formula; space group; functional; remark; cell volume per atom [A^3/atom]; lab value
B2 VRu; -; PET-OMat-S (machine-learned potential); -; 14; volume = 13.37 Å³/atom (diffraction)
BaPdRhCd; Pmn21; PBEsol; -; 25; -
NaLiMgTe2; Cm, monoclinic; HSE06; -; 28; -
ScPdCu2Ni2; Imm2; optPBE-vdW; -; 14; -
Cd3Hg2S4Se; I-4m2, tetragonal; r2SCAN; -; 26; -
NiAgCu4; P-3m1, trigonal; PBEsol; -; 12; -
BaRuP; P4/nmm, tetragonal; PET-MAD-S 1.6 (machine-learned potential); -; 27; -
SnSSe; Pmc21; rev-vdW-DF2; -; 25; -
SnSi6Ge5; P1, triclinic; GFN1-xTB (tight binding); -; 21; -
FeIr4Zn; P4/mmm, tetragonal; r2SCAN; "not the ground state; doubtful"; 14; -
SnSi8C; Cm, monoclinic; PBEsol; -; 19; -
WMoSSe3; P2_1/m, monoclinic; r²SCAN+D3(BJ); -; 20; -
Cs2Tl3Br5; C2/m, monoclinic; HSE06; -; 44; -
SnGeTe4; I-4, tetragonal; PET-MAD-S 1.6+D3(BJ) (machine-learned potential); -; 35; -
BaPtIn2; Cmcm, orthorhombic; PBEsol; -; 26; -
Sc5SiSeS4; C2/m, monoclinic; r2SCAN; -; 20; -